Calculated properties

Na2CO3 in P63/mcm
functional: DFT-HSE06
calculated smallest valence-to-conduction band gap at the same k-point: 6.822 eV

NiAl (nickel monoaluminide) in No. 63
functional: DFT (LDA)
volume: 12 Å3/atom
lab value: NiAl (Pm-3m): volume = 11.96 Å³/atom (diffraction)

MoRhRuW in No. 47
functional: DFT-r2SCAN
formation energy per atom: -0.1 eV per atom

NiCuAl in Cmcm, +1.2% biaxial strain in the (010) plane
functional: DFT-PBEsol
volume: 12 Å3/atom

GePV in No. 129
functional: DFT (LDA)
remark: doubtful: it includes the strain energy of another functional's geometry
formation energy per atom: -0.4 eV per atom

orthorhombic nickel monogermanide, [010] axis strained uniaxially by +3%
functional: DFT (LDA)
calculated band gap E_g: 0.0 eV

CoSi (cobalt monosilicide) in No. 62, [010] axis strained uniaxially by +0.5%
functional: SevenNet-0 (machine-learned potential)
lowest ω_opt(Γ) (< 0 if imaginary): 121.0 cm⁻¹

Al3As6Ga2Tl in No. 156
functional: DFT-r2SCAN
volume: 24 Å3/atom

Hg3ZnTe4 in Amm2
functional: DFT-r2SCAN
remark: without LO-TO splitting
ω_max(Γ): 158 cm⁻¹

BO4Ta in No. 216
functional: LDA+U
bulk modulus B_0: 148 GPa

Cl8Hg2PdRb2 in No. 12, +0.75% [010]/[001] shear strain
functional: DFT-PBEsol
relative permittivity ε_r (electronic contribution, averaged over directions): 3.485
long-wavelength index of refraction (isotropic average): 1.867

Ag3Sn in No. 25
functional: optB88-vdW
remark: doubtful
mean Fermi velocity ⟨v_F⟩: 9.649 10⁵ m/s

L12 FePd3
functional: DFT-r2SCAN
remark: without LO-TO splitting
ω_max(Γ): 218 cm⁻¹

Na2S4SnZn in No. 121
functional: DFT-r2SCAN
volume: 25 Å3/atom

antifluorite dimagnesium silicide, (110) biaxial strain, ε = +3%
functional: DFT-r2SCAN
strain energy: 15.60 meV atom⁻¹
mean in-plane stress σ_∥ (positive = tensile): 3.712 GPa

Sn2Ge3S2Se3 in R3m, at 1 GPa
functional: r2SCAN+rVV10
volume: 23 Å3/atom